Simulation summary

At the r²SCAN+rVV10 level, LaRhIn2 (Cmcm) shows a volume of 22.9 Å³/atom. In experiments on LaRhIn2 (Cmcm), the volume is 22.85 Å³/atom (diffraction).
At the r2SCAN level, CdSe4Zn3 (P-43m) shows a calculated band gap of 1.56 eV. When CdSe4Zn3 (alloy, F-43m) is measured, the band gap is 2.46 eV (film, 15 K, photoluminescence).
At the r²SCAN+rVV10 level, B2CeOs2 (Fddd) (remark: the magnetic order is undecided) shows a net magnetic moment of 0.08 μB/atom.
At the PBEsol level, the (111) surface plane of L21 Au2InSc shows a work function of 4.51 eV.
At the r²SCAN+rVV10 level, Au2ZrAl (Fm-3m) shows a bulk modulus of 156 GPa.
According to r²SCAN, against HSE06's band edges, Si on N's site in wurtzite AlN (P63mc) has a defect's donor level, below the conduction-band bottom of 3.25 eV, a defect's acceptor level, above the valence-band top of 3.05 eV and a defect's deepest level, from the nearer band edge of 2.55 eV.
At the HSE06 level, AgLu8Na7S16 (R-3m) shows a calculated band gap of 3.23 eV.
At the r²SCAN+rVV10 level, B2OsW2 (Pnnm) shows a formation energy of -0.28 eV/atom.
At the r²SCAN+rVV10 level, AlGeHSr (P3m1) shows a formation energy of -0.63 eV/atom.
According to r2SCAN, RuSi31 (I-43m) has a formation energy of 0.03 eV/atom.
According to r²SCAN+rVV10, In2LiRh (Fm-3m) has a formation energy of -0.50 eV/atom.
At the r2SCAN level, the (210) surface of Sc2Au2Sn (P4/mbm) shows a surface energy of 1.23 J/m2.